Computed values

Compound & Symmetry & experiment & Method & V/N [Å3/atom] \\
\hline
tetragonal ordered Sn$_{0.5}$Ge$_{0.5}$ & I-4m2, #119 & - & r2SCAN & 28.8 \\
trigonal lithium hexafluorohafnate & P-31m, #162 & volume 11.06 Å³/atom (293 K, diffraction) & SevenNet-l3i5 (machine-learned potential) & 11.4 \\
monoclinic ordered Si$_{2.5}$Ge$_{0.5}$N$_{4}$ & Pm, #6 & - & PBEsol & 10.8 \\
Mo3S5Se & Cm & - & PBE+D3(BJ) & 17.6 \\
monoclinic NiCo$_{5}$Ru & Cm, #8 & - & PBE & 11.4 \\
δ-SnAu & - & volume 22.35 Å³/atom (diffraction) & LDA & 22.0 \\
cubic TaZrBa$_{2}$O$_{6}$ & Fm-3m, #225 & - & PBEsol & 14.0 \\
orthorhombic Ru$_{3}$NbTi$_{2}$ & Cmmm, #65 & - & PBEsol & 14.6 \\
tetragonal ordered Sn$_{0.25}$Ge$_{0.75}$ & I-42d, #122 & - & PBEsol & 20.5 \\
indium nitride & - & volume 15.39 Å³/atom (diffraction) & PBE & 16.0 \\
sulvanite-type Cu3TaS4 & P-43m & - & r2SCAN & 20.7 \\
orthorhombic Sc$_{2}$YN$_{3}$ & Cmcm, #63 & - & r²SCAN+D3(BJ)-ATM & 12.4 \\
rhombohedral RhRu & R-3m, #166 & - & PBE & 13.9 \\
trigonal Mg$_{3}$Si$_{2}$GeP$_{6}$ & P31m, #157 & - & r2SCAN & 21.6 \\
rhombohedral Au$_{6}$SbAsS$_{6}$ & R3, #146 & - & PBEsol & 20.9 \\
L12 hafnium trialuminide & - & - & PBEsol & 16.7 \\